Calculations on rhombohedral V<sub>2</sub>Mo<sub>2</sub>O<sub>11</sub> (R-3m) with r2SCAN+rVV10 yield an enthalpy of formation of -2.17 eV/atom.
With RPBE, we obtain for the (110) surface of Fe9Co7 (Pm-3m) an oxygen adsorption energy calculated with the RPBE functional of -0.58 eV, a carbon adsorption energy calculated with the RPBE functional of 1.54 eV and a ΔE_C* − ΔE_O* (RPBE) of 2.13 eV.
Calculations on BaAu4Zn6 (P-6m2) with r²SCAN yield a volume of 18.8 Å³ per atom.
With r2SCAN+rVV10, we obtain for a (012) slab of orthorhombic Sc<sub>4</sub>GaS<sub>2</sub> (Cmcm) a vacuum work function of 3.88 eV.
Calculations on trigonal NaSnSbTe<sub>3</sub> (P3m1) with r2SCAN+rVV10 yield a net spin moment of 0.00 Bohr magnetons per atom.
With r²SCAN, we obtain for tetragonal Y<sub>5</sub>Sb<sub>4</sub>S (I4/m) a bulk modulus K of 68 GPa.
Calculations on the (331) surface of Heusler Cu2ZrAl (Fm-3m) with r²SCAN yield a surface energy of 1.92 J m⁻².
Calculations on orthorhombic SrPbSiO<sub>4</sub> (P2<sub>1</sub>2<sub>1</sub>2<sub>1</sub>) with G₀W₀@r2SCAN (with r2SCAN's spin-orbit coupling added) yield a minimum vertical band gap from one-shot GW with spin-orbit coupling of 5.45 eV and a smallest vertical gap minus band gap by single-shot GW including spin-orbit effects of 0.00 eV.
Calculations on a (0001) slab of rhombohedral La<sub>2</sub>Rh<sub>3</sub>Cu (R-3m) with RPBE yield a CO adsorption energy using the revised PBE functional of Hammer, Hansen and Nørskov of -2.60 eV.
With r2SCAN+rVV10, we obtain for orthorhombic Na<sub>6</sub>HgBi<sub>5</sub> (Cmmm) a ρ<sub>calc</sub> of 7.04 g/cm^3, a ΔE vs. competing phases of 19 meV/atom, a cohesive energy E<sub>c</sub> of 2.05 eV/atom and a density of states at the Fermi level of 0.35 per eV per atom.
Calculations on PbZr2TiO8 (P2) with r²SCAN yield an enthalpy of formation of -2.90 eV/atom.
Calculations on rocksalt scandium monoselenide (without spin polarization) with r²SCAN yield a volume of 20.4 Å³ per atom. In experiments on ScSe (Fm-3m), the volume is 20.09 Å³/atom (diffraction).